Simulation summary

Crystal; Space group; Theory; Result; experiment
TiC; P-6m2; DFT-HSE06; V/N 10.6 Å³ per atom; TiC (Fm-3m): volume 10.13 Å³/atom (diffraction)
Cs5CuSb2; R-3m; DFT-HSE06; computed Eg 1.47 eV; -